Calculated properties

ordered Cs0.5Li0.5Ta0.5Nb0.5O3 (No. 160) by PW91 -> theoretical band gap 2.67 eV
tantalum vanadium carbide (Ta2VC3) (No. 174) by PBEsol -> density of states within about 0.2 eV of the Fermi level 0.489 states/eV per atom
Ba-Hg compound BaHg (No. 221) by PBE+D3 -> formation energy -0.50 eV per atom
Co6TiSiGe5 (No. 183), uniaxial strain ∥ [0001]: +0.75% by PBEsol -> volume 12.3 Å³ per atom
hafnium ruthenium iridium oxide (HfRu2IrO8) (No. 47), biaxial ε_∥ = +1.5%, (100) plane by PBE -> volume 11.5 Å³ per atom
cubic perovskite BaTiO3 by r²SCAN -> volume 12.9 Å³ per atom; vs expt.: volume = 12.86 Å³/atom (diffraction)
ordered CuS0.5Se0.5 (No. 156), at 15 gigapascals by PBE -> volume 16.1 Å³ per atom
cubic CsPbF3 (Pm-3m) by r²SCAN -> electron effective mass 0.44 electron masses
D022 TaAl3 by r²SCAN -> lowest optical phonon at the zone centre (negative if imaginary) 164.6 cm⁻¹
Ba2CdGeO5 (No. 25), at 6 gigapascals by r²SCAN -> density of states within about 0.2 eV of the Fermi level 0.150 states/eV per atom
FeB-type ZrSi by PBE -> density of states within about 0.2 eV of the Fermi level 0.274 states/eV per atom
ordered Al0.75In0.25N (No. 139) by HSE03 -> theoretical band gap 3.33 eV
HfZrSnS6 (P3m1) by SevenNet-0 (machine-learned potential) -> formation energy -1.00 eV per atom
Al7P6As (No. 8) by PBE -> hole mass (harmonic mean over directions) 0.335 m_e
calcium iron cobalt oxide (Ca2FeCoO5) (No. 9) by PBE+U -> magnetic moment 0.00 μB per atom
ZnSiN2 (No. 187) by r2SCAN+D3(BJ) -> density of states within about 0.2 eV of the Fermi level 0.255 states/eV per atom, mean Fermi velocity 5.173 10⁵ m/s
CsRbSiBrI5 (No. 44), biaxial ε_∥ = +2.4%, (001) plane by HSE06@PBE -> theoretical band gap 1.19 eV
wurtzite AlN (P63mc), -0.75% uniaxial strain along [11-20] by PBE -> volume 10.6 Å³ per atom; vs expt.: unstrained AlN (P63mc): volume = 10.43 Å³/atom (diffraction)
MnFe2NiB2 (Cmm2) by PBEsol -> density of states within about 0.4 eV of the Fermi level 0.869 states/eV per atom, spin polarisation near the Fermi level 0.45 %, largest spin moment on one atom 1.615 μB
Nb6WC2As5 (No. 156) by PBEsol -> volume 15.1 Å³ per atom
zinc-blende InN by rVV10 -> formation energy 0.03 eV per atom; vs expt.: InN (wurtzite, P63mc): formation enthalpy = -21 kJ/mol (298 K)
gold palladium tin antimonide (Au2PdSn2Sb) (No. 115) by MACE-MPA-0 (machine-learned potential) (remark: without LO-TO splitting) -> highest zone-center phonon 136 cm⁻¹
CaZnC2O6 (R-3) by r2SCAN+D3(BJ)-ATM -> hole mass (harmonic mean over directions) 2.259 m_e
ordered Hf0.5Ti0.5O2 (No. 115), at 6 gigapascals by TPSS (remark: doubtful) -> electron effective mass 1.08 electron masses
MoSSe (P3m1), -3% biaxial strain in the (0001) plane by PBE+D3(BJ) -> volume 17.5 Å³ per atom
Li-Pd-Al compound LiPdAl2 (No. 225) by WC -> density of states within about 0.2 eV of the Fermi level 0.225 states/eV per atom, mean Fermi velocity 10.71 10⁵ m/s
gold aluminum selenide (AuAlSe2) (No. 31) by GW (G0W0 from PBEsol) -> theoretical smallest direct gap 0.917 eV
Mn-Pt-Ga-Bi compound Mn2Pt2GaBi (No. 160), magnetic moments reversed on every other (10-10) plane by PBE -> magnetic moment 0.00 μB per atom
ordered In0.25Ga0.75Te (No. 156) by PET-MAD-S 1.6+D3(BJ) (machine-learned potential) (remark: without LO-TO splitting) -> highest zone-center phonon 288 cm⁻¹
Co-Au-Ag-Sn compound CoAu2AgSn4 (No. 10), uniaxial strain ∥ [010]: +0.5% by PBEsol -> volume 20.7 Å³ per atom
ordered Mg0.5Cd0.5Sn0.5Ge0.5O3 (No. 146), uniaxial strain ∥ [1-100]: +2% by LDA -> theoretical band gap 1.54 eV
Rb6GaAlO6 (Cm), -2.4% biaxial strain in the (001) plane by PBE -> energy relative to the unstrained cell 3.427 meV/atom, mean in-plane stress, positive in tension -1.022 GPa